Calculated properties

Compound  Space group  Functional  Remark  Result  lab value
IrCaO3  R-3, rhombohedral  r2SCAN  the magnetic order is undecided  magnetic moment 0.00 μB per atom  IrCaO3 (Cmcm): saturation moment per atom = 0.008 μB (polycrystal, 5 K, SQUID magnetometry)
Zr4TlO2N3  R-3m, rhombohedral  r2SCAN  -  formation energy -2.14 eV per atom  -